DFT results

compound, symmetry, case, measured, theory, remark, result
Pt2 Sn1 Zn1, F-43m, -, -, rev-vdW-DF2, -, lowest zone-center optical phonon frequency (negative if imaginary) 77.54 1/cm
anatase-type ZrO2, I41/amd, -3% biaxial strain in the (110) plane, "unstrained ZrO2 (monoclinic, P21/c): highest zone-centre phonon 753 cm⁻¹ (powder, Raman spectroscopy)", r2SCAN meta-GGA, without LO-TO splitting, highest phonon wavenumber at q = 0 (without LO–TO splitting) 628 1/cm
Cd1 Te2 Zn1, P-4m2, +1.2% biaxial strain in the (001) plane, -, PBEsol+D3(BJ)+U, -, lowest zone-center optical phonon frequency (negative if imaginary) 38.91 1/cm
Tl3AsS3, R3m, -, -, GGA-PBEsol, -, lowest zone-center optical phonon frequency (negative if imaginary) 23.88 1/cm
As3 Bi1 Se2 Te4, -, two-dimensional crystal, -, DFT-LDA, doubtful, E_vac − E_CBM 4.80 eV
Al1 As4 B3, P-6m2, -, -, SevenNet-l3i5+D3(BJ) (machine-learned potential), -, volume 19.4 A^3/atom
Fe1 Mn1 Ni6, P4/mmm, +1.6% biaxial strain in the (001) plane, -, DFT-LDA, -, unit-cell edge length a 3.508 Å; lattice constant c 13.56 Å; density ρ 9.209 g/cm3; average distance from each atom to its closest neighbor 2.431 Å; min. Fe–1NN distance 2.422 Å; maximum first-shell Fe–neighbour separation r_max 2.481 Å
Ni3Ag2Cu3Pd4, P3m1, -, -, MACE-MPA-0 (machine-learned potential), -, volume 14.1 A^3/atom
O3 W1, Pm-3m, -1% biaxial strain in the (110) plane, O3 W1 (P21/c): band gap 2.6 eV (n-type), GGA-PBEsol, -, calculated band-gap energy 0.53 eV
Mo1 O8 V3, Cm, at 12 GPa, -, DFT-LDA, -, volume 10.2 A^3/atom
rhombohedral BaTiO3, -, +1% uniaxial strain along [0001], "unstrained BaTiO3 (R3m): highest zone-centre phonon 522 cm⁻¹ (single crystal, Raman scattering)", GGA-PBE, without LO-TO splitting, highest phonon wavenumber at q = 0 (without LO–TO splitting) 552 1/cm
Sc2AlN3, P-3m1, +1% uniaxial strain along [11-20], -, r2SCAN meta-GGA, -, volume 10.4 A^3/atom
alpha-MgCl2, R-3m, +2.4% biaxial strain in the (0001) plane, unstrained MgCl2 (R-3m): band gap 9.2 eV, HSE06@PBE, -, calculated band-gap energy 6.61 eV
In4PAs3, Pmm2, -, -, GGA-PBE, -, density ρ 5.149 g/cm3; average distance from each atom to its closest neighbor 2.634 Å; unit-cell edge length a 4.336 Å; cell parameter along the b axis 8.685 Å; lattice constant c 6.124 Å; mean distance between the indium site and the 4 closest atoms 2.656 Å
Al5 As3 Ga1 P3, P3m1, +1% biaxial strain in the (0001) plane, -, GGA-PBEsol, -, lowest zone-center optical phonon frequency (negative if imaginary) 48.57 1/cm; mean high-frequency relative permittivity 9.435; directionally averaged long-wavelength refractive index 3.072
Pt1 Si1 Zr1, Pnma, "+3% biaxial strain in the (001) plane, other dimensions held", -, GGA-PBEsol, -, average distance from each atom to its closest neighbor 2.605 Å; min. Pt–1NN distance 2.510 Å; maximum first-shell Pt–neighbour separation r_max 2.620 Å